Calculated properties

compound, space group, case, method, remark, result, measured
Ga2AlP2N, P3m1, -, PBEsol, -, cell volume per atom 17 Å^3/atom, -
La2FeAlO6, P4/mmm, -, LDA, -, cell volume per atom 11 Å^3/atom, -
ReNa2Cl6, Fm-3m, -, PBEsol, -, ρ 3.378 g cm⁻³; mean nearest-neighbour distance 2.573 Å; a-axis lattice constant 9.564 Å; ⟨d⟩ from the Na site to its 12 NNs 3.382 Å, -
InCaRbP2, P-4m2, -, PBEsol+D3(BJ), -, formation energy from the elements -0.5 eV/atom, -
CrGaS2Cl2, -, sheet, HSE06, -, largest atomic spin magnetic moment 2.978 Bohr magnetons, -
TaMoN2, Pmm2, -, PBE, -, Poisson's ratio (Voigt–Reuss–Hill average) 0.272; longitudinal wave speed c_L in a polycrystal 6.965 km/s; polycrystalline shear wave velocity 3.900 km/s; Debye temperature from elastic constants 588.6 K, -
HgCdSe2, P-4m2, -, r2SCAN, -, frequency of the lowest Γ-point optical mode (negative values denote imaginary frequencies) 23.87 cm⁻¹, -
CSiO4, Imm2, -, PBEsol, doubtful, harmonic mean of the directional hole effective masses 1.548 m_e, -
copper gallium oxide, P3m1, keeping the CuAlO2 lattice, PBEsol, doubtful, N(E) within ~0.2 eV of E_F 0.314 states/eV per atom, -
AuNaSe, P63/mmc, -, r2SCAN, without LO-TO splitting, top zone-centre optical mode 152 cm⁻¹, -
CoMnC2O6, R-3, -, PBEsol, -, frequency of the lowest Γ-point optical mode (negative values denote imaginary frequencies) 154.2 cm⁻¹, -
Zn4RbAs3, P4/mmm, +1.6% axial strain in the [110] direction, TPSS, -, cell volume per atom 22 Å^3/atom, "unstrained Zn4RbAs3 (P4/mmm): volume = 22.52 Å³/atom (200 K, diffraction)"